{"compound": "Fe3Co4", "space_group": "I4/mmm, #139", "system": "point defect Co_Fe× (site 1 of 2), supercell of 35 atoms", "method": "r²SCAN+rVV10", "average DOS within approximately ±0.4 eV of the Fermi level [states/eV per atom]": 0.492, "spin polarization near the Fermi level [%]": -47.18, "net μ_spin per cell [μB]": 79.71, "maximum local spin moment [μB]": 3.067}
{"compound": "CsKIn2Pb2", "space_group": "P4mm, #99", "system": "point defect Sr_K, substitution level 1/4", "method": "PET-OMAD-S (machine-learned potential)", "energy of substitution [eV]": -0.65}
{"compound": "ordered Hg0.5Zn0.5Se", "space_group": "P-4m2, #115", "system": "point defect Hg_Se×, supercell of 32 atoms", "method": "DFT (LDA)", "remark": "doubtful", "computed largest energy gap near the Fermi level [eV]": 0.327}
{"compound": "Al2O3(100) slab", "space_group": "Cmc21, #36", "system": "d_slab = 19.4 Å", "measured": "bulk Al2O3 (α, R-3c): band gap 8.8 eV (direct)", "method": "HSEsol", "computed Eg^dir [eV]": 3.381}
{"compound": "Sc4IrPd3", "space_group": "P4/mmm, #123", "system": "point defect Ir_Sc× (next to 4 Ir, 4 Pd and 6 Sc), 32 atoms per supercell, pure elements as reference", "method": "DFT-HSE06", "remark": "doubtful: it includes the strain energy of another functional's geometry", "E_f [eV]": 2.55}
{"compound": "Sr3Pt4Al4", "space_group": "I-42m, #121", "method": "DFT-HSE06", "average DOS within approximately ±0.4 eV of the Fermi level [states/eV per atom]": 0.361}
{"compound": "Ag14GaSn", "space_group": "Amm2, #38", "method": "r²SCAN+D3(BJ)-ATM", "average DOS within approximately ±0.4 eV of the Fermi level [states/eV per atom]": 0.271}
{"compound": "Ag3AuSe2", "space_group": "I4132, #214", "system": "point defect Sb_Se, substitution level 1/8", "measured": "undoped Ag3AuSe2 (I4132): band gap 0.9 eV (powder, diffuse reflectance)", "method": "AK13", "computed largest energy gap near the Fermi level [eV]": 0.515, "computed gap between the highest occupied and lowest unoccupied levels [eV]": 0.000}
{"compound": "PtIn5(100) slab", "space_group": "I4/mcm, #140", "system": "d_slab = 7.0 Å", "method": "DFT-HSE06", "vacuum work function [eV]": 4.03}
{"compound": "Zr3InB", "space_group": "Pm-3m, #221", "system": "point defect C_B, 25% C doping", "method": "DFT-r2SCAN", "a-axis lattice constant [Å]": 4.634, "average bond length at the dopant site (6 nearest neighbors) [Å]": 2.292, "relative change in mean atomic volume [%]": -1.469}
{"compound": "Ba2Ag5BiS6", "space_group": "C2/m, #12", "system": "point defect As_S (next to 3 Ag, 2 Ba and 1 Bi), 16.7% As doping", "method": "DFT-PBEsol", "computed largest energy gap near the Fermi level [eV]": 0.506, "computed gap between the highest occupied and lowest unoccupied levels [eV]": 0.000}
{"compound": "Pt4Cu3Sn(100) slab", "space_group": "I4/mmm, #139", "system": "d_slab = 4.0 Å", "method": "DFT-r2SCAN", "E_surf [J m⁻²]": 1.75}
{"compound": "Zn2CdHgTe3Se", "space_group": "Cm, #8", "method": "DFT-HSE06", "enthalpy of formation [eV atom⁻¹]": -0.55}
{"compound": "FeCo4", "system": "(0001) film, about 8 Å thick ({111} on the underlying cubic axes)", "method": "WC", "net magnetization [μ_B/atom]": 1.95}
{"compound": "YCd2SbO6", "space_group": "R3, #146", "system": "point defect Mo_Sb, substitution level 1/4", "method": "PBE0", "remark": "doubtful: the run may have ended in a false, metastable or unconverged electronic or spin state", "computed largest energy gap near the Fermi level [eV]": 3.183, "computed gap between the highest occupied and lowest unoccupied levels [eV]": 0.000}
{"compound": "Ta4C2SbAs(11-20) slab", "space_group": "P-6m2, #187", "system": "d_slab = 8.3 Å", "method": "r²SCAN+SOC", "vacuum work function [eV]": 4.36}
{"compound": "La5Y3S8", "space_group": "R-3m, #166", "system": "point defect Vac_La× (site 1 of 3), 32 atoms per supercell, pure elements as reference", "method": "DFT (LDA)", "remark": "doubtful: it includes the strain energy of another functional's geometry", "E_f [eV]": 2.94}
{"compound": "AlB2-type TiB2", "space_group": "P6/mmm, #191", "system": "point defect Ir_Ti, substitution level 1/8", "method": "DFT-r2SCAN", "a-axis lattice constant [Å]": 3.032, "c-axis length [Å]": 3.219, "average bond length at the dopant site (12 nearest neighbors) [Å]": 2.409, "relative change in mean atomic volume [%]": 0.351}
{"compound": "Cd3B2O6", "space_group": "P-1, #2", "system": "point defect Vac_O× (site 2 of 6), 44 atoms per supercell, pure elements as reference", "method": "DFT-r2SCAN", "E_f [eV]": 5.03}
{"compound": "ScZrRuCo(110) slab", "space_group": "F-43m, #216", "system": "d_slab = 11.2 Å", "method": "DFT-r2SCAN", "computed energy gap [eV]": 0.00}
{"compound": "Ag6SiSO8", "space_group": "I41/amd, #141", "method": "DFT-HSE06", "computed gap between the highest occupied and lowest unoccupied levels [eV]": 0.989}
{"compound": "Y4NbN5", "space_group": "I4, #79", "method": "r²SCAN+SOC", "remark": "doubtful: it includes the strain energy of another functional's geometry", "enthalpy of formation [eV atom⁻¹]": -1.78}
{"compound": "LaPtAlSi2", "space_group": "I4mm", "method": "DFT-PBEsol", "enthalpy of formation [eV atom⁻¹]": -0.87}
{"compound": "La3Y3P2As4", "space_group": "C2", "method": "DFT-r2SCAN", "computed energy gap [eV]": 0.00}